| Compound | Space group | Case | Theory | Remark | Result | experimental value |
|---|---|---|---|---|---|---|
| HfSe$_{2}$ | - | 2D form, biaxially strained in plane by +1% | HSE06 | - | theoretical direct band gap 2.278 eV | - |
| WC-type MoN | P-6m2 | -3% biaxial strain in the (10-10) plane | PBE | - | lowest q = 0 optical phonon frequency ν$_{opt}$ (minus sign if imaginary) 515.2 cm-1 | - |
| TaAs | I41md | - | PBEsol | - | bulk modulus B$_{0}$ 191 GPa | - |
| TaWSSe$_{3}$ | P3m1, no. 156 | (0001)-plane biaxial strain: +0.75% | PBE+D3(BJ) | - | lattice parameter along the a axis 3.343 Å; c-axis length 12.52 Å; density ρ 8.683 g cm⁻³; average distance from each atom to its closest neighbor 2.529 Å; shortest center-to-vertex distance in the W coordination polyhedron 2.440 Å; longest W–X distance (X = first-shell neighbor) 2.557 Å | - |
| ordered HfS$_{0.5}$Se$_{1.5}$ | P3m1, no. 156 | ε$_{biax}$ = +2% in the (0001) plane, all other strains zero | MACE-MPA-0+D3(BJ) (machine-learned potential) | - | lowest q = 0 optical phonon frequency ν$_{opt}$ (minus sign if imaginary) 20.95 cm-1 | - |
| TaMo$_{5}$N$_{6}$ | C2/m, no. 12 | (001)-plane biaxial strain: +3% | LDA | - | V/N 10.2 Å3/atom | - |
| Hf3Ni2Si3 | Cmcm | +2.4% biaxial strain in the (100) plane | PBE | - | DOS near E$_{F}$ (about ±0.4 eV) 0.489 states/eV per atom | - |
| Ru$_{4}$PdNi$_{3}$Si$_{4}$ | Pm, no. 6 | - | r2SCAN | - | V/N 12.4 Å3/atom | - |
| beta-AgI | P6$_{3}$mc, no. 186 | - | GFN1-xTB (tight binding) | - | V/N 36.0 Å3/atom | volume = 34.03 Å³/atom (diffraction) |
| TiAuLi$_{2}$ | P4/mmm, no. 123 | - | PBEsol | - | V/N 15.4 Å3/atom | - |
| NaZnAs | P4/nmm, no. 129 | - | revPBE | - | formation energy from the elements -0.42 eV atom⁻¹ | - |
| CdTeMoO6 | P-421m | - | PET-MAD-S 1.6+D3(BJ) (machine-learned potential) | without LO-TO splitting | maximum zone-center phonon frequency (no LO-TO splitting) 937 cm-1 | - |
| HfZr$_{2}$Ti$_{3}$N$_{6}$ | C2/m, no. 12 | - | r2SCAN | - | theoretical E$_{gap}$ 0.00 eV | - |
| NbSn$_{2}$S$_{5}$Se | P3m1, no. 156 | - | r²SCAN+rVV10 | - | DOS near E$_{F}$ (about ±0.2 eV) 0.270 states/eV per atom | - |
| SnSi$_{6}$C$_{3}$ | Cm, no. 8 | at 3 gigapascals | PET-MAD-S 1.6 (machine-learned potential) | - | V/N 13.5 Å3/atom | - |
| YZnIn | Imma, no. 74 | uniaxially strained by -1.5% along [010] | PBE | - | longest In–X distance (X = first-shell neighbor) 3.385 Å; avg. transverse strain ε$_{T}$ 0.341 % | - |
| MnFe$_{2}$Ni$_{9}$ | P4/mmm, no. 123 | (001)-plane biaxial strain: +0.5% | WC | - | DOS near E$_{F}$ (about ±0.4 eV) 0.788 states/eV per atom; spin polarization near the Fermi level -35.73 %; largest single-site spin moment (m$_{max}$) 3.296 μB | - |
| MgNiCl$_{4}$ | - | 2D form | r²SCAN+rVV10 | - | ionisation energy 7.61 eV | - |
| Mn2Co | Fmmm | - | LDA (VWN) | - | magnetic moment per atom 1.00 μB per atom | - |
| Na2ThF6 | P-62m | - | r2SCAN | - | lowest q = 0 optical phonon frequency ν$_{opt}$ (minus sign if imaginary) -56.04 cm-1; ε$_{∞}$ (isotropic average) 2.292; direction-averaged n(0) 1.514; n$_{e}$ − n$_{o}$ 0.046 | - |
| NaTaSO$_{2}$ | P4/mmm, no. 123 | - | HSE06@PBE | - | theoretical E$_{gap}$ 2.56 eV | - |
| ordered Mg$_{0.4}$Zn$_{0.6}$O | Cm, no. 8 | - | r2SCAN | - | V/N 11.8 Å3/atom | - |
| RhTe | F-43m | - | r2SCAN | - | V/N 25.2 Å3/atom | RhTe (P63/mmc): volume = 19.51 Å³/atom (diffraction) |
| monoclinic KO3Cl | P21/m | - | LDA | - | electron effective mass m* 1.68 m_0 | - |